Calculated properties

cinnabar (HgS) (P3₂21, no. 154) by HSE06+D3 (remark: without LO-TO splitting) => highest optical phonon frequency at Γ 359 cm^-1; vs lab value: highest zone-centre phonon 342 cm⁻¹ (Raman and infrared spectroscopy)
Ga2O3 (R-3) by DD-r2SCANH => calculated smallest direct gap 6.168 eV; vs lab value: Ga2O3 (β, C2/m): smallest direct gap 4.9 eV (ARPES)
InGaS2 (P21/m), +2.4% biaxial strain in the (010) plane, other dimensions held by MACE-MPA-0 (machine-learned potential) => lowest zone-centre optic mode frequency (negative when imaginary) 22.67 cm^-1
dehydroxylated pyrophyllite (Al2Si4O11) (P-1), -1.5% uniaxial strain along [010] by HSE06+D3(BJ) => volume 13 Å3/atom; vs lab value: unstrained Al2Si4O11 (P-1): volume 13.02 Å³/atom (diffraction)
CaZrHf₂O₇ (C2, no. 5) by HSE06 => calculated smallest direct gap 6.264 eV
Mg2Cu3Sb (P-3m1) by PBEsol => average DOS within approximately ±0.2 eV of the Fermi level 0.301 states/eV per atom, elastic stiffness constant C11 114.7 GPa, elastic stiffness constant C12 71.23 GPa, elastic stiffness constant C13 61.39 GPa, elastic stiffness constant C33 111.2 GPa, elastic stiffness constant C44 1.79 GPa
La₂ZnO₄ (I4/mmm, no. 139) by PBEsol (remark: without LO-TO splitting) => highest optical phonon frequency at Γ 478 cm^-1
La₂InAl (P4/mmm, no. 123) by PBEsol => ΘD (elastic) 224.3 K